Computed values

Mg7NiO8 (P4/mmm) by HISS -> theoretical largest E_g near the Fermi energy 4.734 eV, theoretical HOMO-LUMO energy gap ΔE_HL 4.734 eV, largest local magnetic moment (spin contribution) 1.772 μB
Ag9BS6 (P1) by r2SCAN -> theoretical largest E_g near the Fermi energy 0.658 eV, theoretical HOMO-LUMO energy gap ΔE_HL 0.658 eV
Hf2SnS5Se, sheet by HSE06 -> theoretical largest E_g near the Fermi energy 1.614 eV, theoretical HOMO-LUMO energy gap ΔE_HL 1.614 eV
GeSb4STe6 (P-3m1), Bi incorporated on the Sb sublattice (Bi_{Sb}) (next to 6 Te), 1 in 12 by HSE06 -> theoretical largest E_g near the Fermi energy 0.459 eV, theoretical HOMO-LUMO energy gap ΔE_HL 0.459 eV
MgVO3 (Cmcm) by HSE06 (remark: doubtful) -> theoretical largest E_g near the Fermi energy 3.869 eV
CdCN2 (R-3m) by HSE12s -> theoretical largest E_g near the Fermi energy 3.746 eV, theoretical HOMO-LUMO energy gap ΔE_HL 3.746 eV
delafossite CuGaO2, Zr incorporated on the Cu sublattice (Zr_{Cu}), 14.3% Zr by M06 (remark: doubtful: the cells may be in different spin or electronic states, so their differences needn't come from the stated change) -> theoretical largest E_g near the Fermi energy 1.535 eV, theoretical HOMO-LUMO energy gap ΔE_HL 0.535 eV [expt.: undoped CuGaO2 (R-3m): band gap 2.55 eV (powder, optical absorption)]
GaAlS2Se (Cm) by r2SCAN -> theoretical largest E_g near the Fermi energy 2.405 eV, theoretical HOMO-LUMO energy gap ΔE_HL 2.405 eV
2H delafossite CuAlO2, As incorporated on the O sublattice (As_{O}), 1 in 16 by DD-r2SCANH -> theoretical largest E_g near the Fermi energy 1.114 eV, theoretical HOMO-LUMO energy gap ΔE_HL 0.000 eV, M_tot per cell 1 μB, largest local magnetic moment (spin contribution) 0.243 μB
BaPbF6 (R-3m) by HISS -> theoretical largest E_g near the Fermi energy 6.461 eV, theoretical HOMO-LUMO energy gap ΔE_HL 6.461 eV
GaAl5N5P (R3), As incorporated on the N sublattice (As_{N}) (site 2 of 3), 1 in 10 by GW (G0W0@HSE06) -> theoretical largest E_g near the Fermi energy 2.859 eV, theoretical HOMO-LUMO energy gap ΔE_HL 2.859 eV
Ga3AlN4 (R3m), neutral Ga vacancy (site 3 of 3), 32-atom cell by DD-PBE0 -> theoretical largest E_g near the Fermi energy 1.485 eV, theoretical HOMO-LUMO energy gap ΔE_HL 1.485 eV, M_tot per cell 3 μB, largest local magnetic moment (spin contribution) 0.670 μB [expt.: Al0.25Ga0.75N (alloy): optical gap 4.2 eV (film, nanostructure, 10 K, approximate absorption edge, waveguide layer in GaN quantum dot heterostructure, photoluminescence excitation)]